First-principles data

Calculations on CoMn2O3 in P-3m1 with rigid-ion Morse (force field) (remark: doubtful: it relaxed to a cell whose proportions differ from the given one's by over 8%) yield a shear modulus (Hill average) of 80.42 GPa, a Young's modulus (Hill average) of 201.9 GPa, an elastic constant C11 of 243.4 GPa, an elastic constant C12 of 86.89 GPa, an elastic constant C13 of 81.60 GPa and an elastic constant C33 of 251.2 GPa. Calculations on VTa2NbC4 in Pmm2 with PET-OMAD-S (machine-learned potential) yield a shear modulus (Hill average) of 159.1 GPa, a Young's modulus (Hill average) of 403.6 GPa, a Poisson's ratio (Hill average) of 0.269, a longitudinal speed of sound in a polycrystal of 6.777 km/s, a transverse speed of sound in a polycrystal of 3.811 km/s and an elastic Debye temperature of 576.6 K. With MACE-MPA-0 (machine-learned potential), we obtain for V3ZrN4 in Pm-3m (lattice parameters set to Hf3ZrN4 values) a shear modulus (Hill average) of 43.68 GPa, a Young's modulus (Hill average) of 113.6 GPa, an elastic constant C11 of 120.6 GPa, an elastic constant C12 of 82.37 GPa, an elastic constant C44 of 75.25 GPa and a Poisson's ratio (Hill average) of 0.301. With SevenNet-0 (machine-learned potential), we obtain for CuAlO2 in P3m1 a shear modulus (Hill average) of 25.04 GPa, a Young's modulus (Hill average) of 70.14 GPa, an elastic constant C11 of 184.0 GPa, an elastic constant C12 of 107.0 GPa, an elastic constant C13 of 86.11 GPa and an elastic constant C33 of 144.8 GPa. Calculations on CaTiAsBr in Pmm2 with PET-OMat-S (machine-learned potential) yield a shear modulus (Hill average) of 20.52 GPa, a Young's modulus (Hill average) of 53.22 GPa, a Poisson's ratio (Hill average) of 0.297, a longitudinal speed of sound in a polycrystal of 4.114 km/s, a transverse speed of sound in a polycrystal of 2.212 km/s and an elastic Debye temperature of 254.8 K. Calculations on Al2TaNbO8 in Cm with MACE-MPA-0 (machine-learned potential) yield a shear modulus (Hill average) of 73.49 GPa, a Young's modulus (Hill average) of 192.3 GPa, a Poisson's ratio (Hill average) of 0.308, a longitudinal speed of sound in a polycrystal of 7.174 km/s, a transverse speed of sound in a polycrystal of 3.777 km/s and an elastic Debye temperature of 545.5 K. When Sn (Fd-3m) is measured, the C11 is 69 GPa (gray tin, 300 K), the C12 is 29 GPa (diamond) and the C44 is 36.2 GPa (inelastic neutron scattering). When Sn (I41/amd) is measured, the Poisson's ratio is 0.36. When Sn (tetragonal, I41/amd) is measured, the shear modulus is 18.4 GPa and the Young's modulus is 54.3 GPa (polycrystal). Calculations on α-tin in Fd-3m with GFN1-xTB (tight binding) yield a shear modulus (Hill average) of 16.06 GPa, a Young's modulus (Hill average) of 44.16 GPa, an elastic constant C11 of 74.84 GPa, an elastic constant C12 of 50.67 GPa, an elastic constant C44 of 19.44 GPa and a Poisson's ratio (Hill average) of 0.375. Calculations on In3PAs2 in I-4m2 with PBE yield a shear modulus (Hill average) of 26.77 GPa, a Young's modulus (Hill average) of 68.50 GPa, an elastic constant C11 of 93.15 GPa, an elastic constant C12 of 22.58 GPa, an elastic constant C13 of 39.86 GPa and an elastic constant C33 of 74.74 GPa. Calculations on ZnSnSeTe in R3m with PET-OMAD-S (machine-learned potential) yield a shear modulus (Hill average) of 19.56 GPa, a Young's modulus (Hill average) of 51.78 GPa, an elastic constant C11 of 79.12 GPa, an elastic constant C12 of 44.71 GPa, an elastic constant C13 of 30.08 GPa and an elastic constant C33 of 74.78 GPa. Calculations on TaBaO3 in Pm-3m with SevenNet-0 (machine-learned potential) yield a shear modulus (Hill average) of 78.24 GPa, a Young's modulus (Hill average) of 203.4 GPa, an elastic constant C11 of 312.5 GPa, an elastic constant C12 of 97.74 GPa and an elastic constant C44 of 63.17 GPa. Calculations on 2H-SiGe with GFN1-xTB (tight binding) yield a shear modulus (Hill average) of 38.15 GPa, a Young's modulus (Hill average) of 97.98 GPa, an elastic constant C11 of 133.3 GPa, an elastic constant C12 of 52.17 GPa, an elastic constant C13 of 39.84 GPa and an elastic constant C33 of 150.6 GPa. Calculations on InAlPBi in Pmm2 with PBE (remark: doubtful) yield a shear modulus (Hill average) of 24.36 GPa, a Young's modulus (Hill average) of 62.61 GPa, a Poisson's ratio (Hill average) of 0.285, a longitudinal speed of sound in a polycrystal of 3.865 km/s, a transverse speed of sound in a polycrystal of 2.119 km/s and an elastic Debye temperature of 228.4 K.